Q: What does PET-OMat-S (machine-learned potential) give for LuFeSi [No. 139]?
A: The shear modulus (Hill average) is 59.36 GPa, the Young's modulus (Hill average) is 149.0 GPa, the energy relative to the Pnma structure is 13.06 meV/atom, the Poisson's ratio (Hill average) is 0.255, the longitudinal speed of sound in a polycrystal is 4.612 km/s and the transverse speed of sound in a polycrystal is 2.643 km/s.

Task: estimate the HSE06 hybrid DFT result for YBO2Se [No. 36] (+2.4% strain along [010], no Poisson relaxation).
Answer: computed band gap 3.43 eV
Experimentally, unstrained YBO2Se (Cmc21) has a band gap of 3.45 eV (optical).

Q: What does HISS give for ordered Sr0.5Ca0.5Si0.75Ge0.25N [No. 6]?
A: The volume is 16.1 Å³/atom.

Task: estimate the r2SCAN meta-GGA result for Rb2TiWN4 [No. 82] (remark: doubtful: the cell is unstable against strain in DFT).
Answer: elastic constant C11 119.7 GPa, elastic constant C12 20.10 GPa, elastic constant C13 42.45 GPa, elastic constant C33 85.38 GPa and elastic constant C44 -9.01 GPa